First-principles data

According to DFT-LDA, MnP-type PdSi in Pnma has a volume of 14.3 Å³/atom. When PdSi (Pnma) is measured, the volume is 14.51 Å³/atom (diffraction).

According to GGA-PBEsol, θ-Al2Cu in I4/mcm, no. 140 has a volume of 14.5 Å³/atom. Experimentally, it has a volume of 14.96 Å³/atom (diffraction).

At the PBE+D3(BJ) level, BiSbSe2Te in R3m, no. 160 shows a volume of 28.9 Å³/atom.

According to PET-OMat-S (machine-learned potential), Fe4Co3Pt in P4/mmm, no. 123 has a volume of 12.2 Å³/atom.

According to PET-MAD-S 1.6 (machine-learned potential), antifluorite dimagnesium silicide has a volume of 21.1 Å³/atom. Experimentally, it has a volume of 21.22 Å³/atom (diffraction).

According to SevenNet-0 (machine-learned potential), Co2ZrSi2 in Fmmm, no. 69 has a volume of 13.6 Å³/atom.

At the GGA-PBE level, Zn2Ge2As3P in C2, no. 5 shows a volume of 22.7 Å³/atom.

According to GGA-PBE, MnP-type tungsten monophosphide has a volume of 14.7 Å³/atom. In the lab, it shows a volume of 14.39 Å³/atom (diffraction).

At the GGA-PBEsol level, ruthenia in I41/amd, no. 141 shows a volume of 11.8 Å³/atom. Experiment gives RuO2 (P42/mnm) a volume of 10.45 Å³/atom (diffraction).

According to GGA-PBEsol, face-centered cubic elemental potassium (remark: doubtful) has a volume of 70.9 Å³/atom. Experimentally, K (Im-3m) has a volume of 71.77 Å³/atom (66 K, diffraction).

At the Stillinger-Weber (force field) level, Zn4TeSe3 in P-43m, no. 215 shows a volume of 24.3 Å³/atom.

At the WC level, SnGe in P-6m2, no. 187 shows a volume of 29.2 Å³/atom.

At the PET-MAD-S 1.6 (machine-learned potential) level, rock-salt silver monochloride shows a volume of 21.5 Å³/atom. In experiments on it, the volume is 21.33 Å³/atom (diffraction).

At the GGA-PBEsol level, Al4As3P in P-43m shows a volume of 22.3 Å³/atom.

At the r²SCAN level, VSn2 in Fddd, no. 70 shows a volume of 20.1 Å³/atom. Experimentally, it has a volume of 20.24 Å³/atom (diffraction).

At the PET-MAD-S 1.6 (machine-learned potential) level, Ga5AsSb4 in I-4m2, no. 119 shows a volume of 27.6 Å³/atom.

At the GGA-PBE level, InAlGa2 in Pmmm, no. 47 shows a volume of 20.5 Å³/atom.

At the MACE-MPA-0 (machine-learned potential) level, chalcopyrite zinc tin diarsenide shows a volume of 26.2 Å³/atom. In experiments on ZnSnAs2 (I-42d), the volume is 25.04 Å³/atom (diffraction).

At the rev-vdW-DF2 level, SnPtS4 in C2/m, no. 12 shows a volume of 21.1 Å³/atom.

At the PBE+D3(BJ) level, PdTiMoS6 in Cm shows a volume of 17.5 Å³/atom.

At the GGA-PBEsol level, MgPt2Al in P21, no. 4 shows a volume of 15.1 Å³/atom.

According to MACE-MPA-0 (machine-learned potential), Ga3AlIn2Sb6 in Cm, no. 8 has a volume of 25.7 Å³/atom.

According to DFT-LDA, KPb2 in Fd-3m, no. 227 has a volume of 33.4 Å³/atom. Measurements on KPb2 (P63/mmc) find a volume of 34.44 Å³/atom (diffraction).

At the PET-OMat-S+D3(BJ) (machine-learned potential) level, BiSbTe3 in P2/m, no. 10 shows a volume of 33.0 Å³/atom.